First-principles data

With MS-B86bl, we obtain for Mn$_2$FeGa (P4/mmm, tetragonal) a volume of 12.3 Å³ per atom.
With r2SCAN meta-GGA, we obtain for Hg3S2Se (P-4m2) (P-4m2 order with 22% unlike pairs) a volume of 27.3 Å³ per atom.
With DFT (PBEsol), we obtain for Ti2MnNi2CoAl2 (P-4m2) a volume of 12.2 Å³ per atom.
With HSE12s, we obtain for MnNi$_5$ (P$\bar{6}$2m, hexagonal) ((0001) biaxial strain, ε = -1.5%) (remark: doubtful) a volume of 12.6 Å³ per atom.
With SevenNet-l3i5 (machine-learned potential), we obtain for Mg$_4$SSe$_2$Te (C222, orthorhombic) (C222-type ordering) a volume of 27.5 Å³ per atom.
With SevenNet-l3i5 (machine-learned potential), we obtain for Ti3MoGa2 (Cmmm) a volume of 15.8 Å³ per atom.
With DFT (PBEsol), we obtain for HfCu$_4$Zn (F$\bar{4}$3m, cubic) ([110] axis strained uniaxially by -1%) a volume of 13.2 Å³ per atom.
Calculations on Sc2IrAgAl4 (Amm2) (-1% biaxial strain in the (010) plane) with MACE-MPA-0 (machine-learned potential) yield a volume of 17.4 Å³ per atom.
Calculations on Ti$_5$Mn$_3$ (P4/mmm, tetragonal) with PET-OMat-S (machine-learned potential) yield a volume of 14.3 Å³ per atom.
Calculations on PdPt2NiGe2 (P3m1) with r2SCAN meta-GGA yield a volume of 15.1 Å³ per atom.
With PBEsol+D3(BJ)-ATM+SOC, we obtain for U$_2$W (I4/mmm, tetragonal) a volume of 18.0 Å³ per atom.
When TiTe (P63/mmc) at ambient pressure is measured, the volume is 20.34 Å³/atom (diffraction). With DFT (PBEsol), we obtain for NiAs-type TiTe (pressurized to 3 GPa) a volume of 19.8 Å³ per atom.
Calculations on Co$_3$NiAl$_2$ (Cm, monoclinic) ((100) biaxial strain, ε = +1.6%) with r2SCAN meta-GGA yield a volume of 11.8 Å³ per atom.
As measured, C4H6N2S2Sn (Pmmn) has a volume of 13.92 Å³/atom (174 K, diffraction). Calculations on C4H6N2S2Sn (Pmmn) with SevenNet-0+D3(BJ) (machine-learned potential) yield a volume of 13.0 Å³ per atom.
With DFT (PBEsol), we obtain for ErAuAg (I4mm, tetragonal) a volume of 20.3 Å³ per atom.
Calculations on RuPt$_2$AgAl$_4$ (Pmmm, orthorhombic) with DFT (PBEsol) yield a volume of 14.3 Å³ per atom.